Calculations on the (11-20) surface of LiSrP [P-6m2] (8.5 Å film) with HISS yield a computed direct gap Eg,dir of 1.179 eV. Calculations on the (100) surface of ordered CdS0.8Te0.2 [No. 119] (6.3 Å slab) with HSE12 yield a computed direct gap Eg,dir of 2.216 eV. As measured, CdS0.8Te0.2 (alloy, wurtzite, P63mc) has an optical gap of 2.0 eV (film, direct allowed transition, optical transmission). Calculations on the (001) surface of InBiS3 [No. 62] (19.5 Å slab) with SG4 yield a computed direct gap Eg,dir of 1.784 eV. In experiments on InBiS3 (Pnma), the band gap is 1.3 eV (film, 500 nm, optical absorption). With DFT-HSE06, we obtain for the (100) surface of Ag2RbCl3 [No. 71] (8.5 Å slab) a computed direct gap Eg,dir of 3.888 eV. With PBE0@PBE, we obtain for the (110) surface of zinc-blende CdSe (10.8 Å slab) a computed direct gap Eg,dir of 2.687 eV. In experiments on bulk CdSe (zincblende, F-43m), the band gap is 1.7 eV (300 K). Calculations on LuSeO3Cl [No. 62] with DFT-r2SCAN yield a computed direct gap Eg,dir of 5.010 eV. Calculations on the (100) surface of CuAg2PS4 [No. 82] (8.3 Å slab) with DFT-HSE06 yield a computed direct gap Eg,dir of 2.570 eV. Calculations on the (100) surface of K3H2F [No. 71] (9.7 Å slab) with HISS yield a computed direct gap Eg,dir of 4.143 eV. Calculations on the (010) surface of Ga4N3As [No. 8] (5.0 Å slab) with HSEsol yield a computed direct gap Eg,dir of 1.789 eV. With HSEsol, we obtain for a thin (010)-oriented layer of ZnBeS2 (t_film ≈ 12 Å, surface ∥ parent {10-10}_hex, Te replacing the outermost S) a computed direct gap Eg,dir of 2.141 eV. Calculations on the (001) surface of TiAl2PbO6 [No. 15] (5.5 Å slab) with HSEsol+SOC yield a computed direct gap Eg,dir of 4.499 eV. With HSE12s, we obtain for Rb5H3Cl2 [C2/m] a computed direct gap Eg,dir of 4.313 eV. With DFT-HSE06, we obtain for the (010) surface of CdPb5Se6 [No. 12] (6.4 Å slab) a computed direct gap Eg,dir of 0.528 eV. With DFT-HSE06, we obtain for the (101) surface of NbBiO4 [No. 88] (9.6 Å slab) a computed direct gap Eg,dir of 4.429 eV. As measured, bulk NbBiO4 (P-1) has a band gap of 3.36 eV (powder, diffuse reflectance). With TPSS, we obtain for a sheet of BiSeBr [P3m1] (2 layers) a computed direct gap Eg,dir of 1.588 eV. In experiments on BiSeBr (Pnma), the smallest direct gap is 1.54 eV (film, room-temperature photoluminescence peak). Calculations on the (11-20) surface of ScCsS2 [No. 194] (7.7 Å slab) with r2SCAN+rVV10 yield a computed direct gap Eg,dir of 2.464 eV.